Calculated properties

According to PBEsol, Ni3Rh3Al2 (Pmmm) has a DOS within ~0.2 eV of E_F of 1.024 states/eV per atom, a spin polarisation near the Fermi level of -6.51 % and a maximum local spin moment of 0.260 Bohr magnetons.
According to PET-OMat-S (machine-learned potential), LaPdGeN (P4/nmm) has a shear modulus (VRH average) of 42.70 GPa, a Young's modulus E in the Hill approximation of 114.2 GPa, an elastic stiffness c11 of 131.1 GPa, an elastic stiffness c12 of 97.90 GPa, an elastic stiffness c13 of 100.3 GPa and an elastic stiffness c33 of 223.5 GPa.
According to GW (G0W0@PBEsol), ordered Mg0.5Zn0.5Se (R3m, no. 160) (+1.6% biaxial strain in the (10-10) plane) has a calculated bandgap of 2.52 eV.
At the r2SCAN level, Ga4CdSe7 (C2/c, no. 15) shows a ΔE_f of -0.64 eV atom⁻¹.
According to HSE12+SOC, La12Zn3Al (P4/mmm) has an average volume per atom of 31.5 Å^3/atom.
At the AM05 level, Bi2FeLa6 (P-62m, no. 189) shows a DOS within ~0.2 eV of E_F of 1.387 states/eV per atom, a spin polarisation near the Fermi level of -8.21 % and a maximum local spin moment of 1.171 Bohr magnetons.
According to PET-MAD-S 1.6 (machine-learned potential), In6BP2Sb5 (R3m) has a ΔE_f of 0.02 eV atom⁻¹.
At the PBEsol level, Pd9Pb2Ge (P-3m1) shows a ΔE_f of -0.32 eV atom⁻¹.
At the PET-MAD-S 1.6 (machine-learned potential) level, TaW2N3 (R32) shows a min. optical phonon freq. at Γ (imag. as negative) of 145.3 cm⁻¹.
At the r2SCAN level, K3SiBr7 (P4/mbm) shows a ΔE_f of -1.48 eV atom⁻¹.
Experimentally, unstrained C6Cl2N2S4 (P21/c) has a volume of 16.90 Å³/atom (293 K, diffraction). According to r2SCAN+D3(BJ), C6Cl2N2S4 (P21/c) (-1.2% biaxial strain in the (001) plane) has an average volume per atom of 16.3 Å^3/atom.
According to BEEF-vdW, Sn5Mg2S5Se2 (R3m, no. 160) (on the lattice of Mg2Pb5S5Se2) has a calculated bandgap of 0.00 eV.
According to HISS, C20H18F2N2O4 (P-1, no. 2) has a calculated E_g^dir of 2.527 eV.
When C8H32B6CrO2 (P21/c) at ambient pressure is measured, the volume is 8.84 Å³/atom (193 K, diffraction). According to r2SCAN+rVV10, C8H32B6CrO2 (P21/c, no. 14) (at 3 GPa) (remark: not the ground state; doubtful: the run may have ended in a false, metastable or unconverged electronic or spin state) has an average volume per atom of 6.9 Å^3/atom.
According to PBEsol, Ru4RhHf5 (P4/mmm, no. 123) (-2% biaxial strain in the (001) plane) has an energy relative to the unstrained structure of 16.76 meV per atom and a mean in-plane normal stress in the tension-positive convention of -6.965 GPa.
Experimentally, unstrained As2O3 (P21/c) has a volume of 15.41 Å³/atom (diffraction). According to SCAN+rVV10, As2O3 (R3m, no. 160) (-1% uniaxial strain along [1-100]) has an average volume per atom of 17.6 Å^3/atom.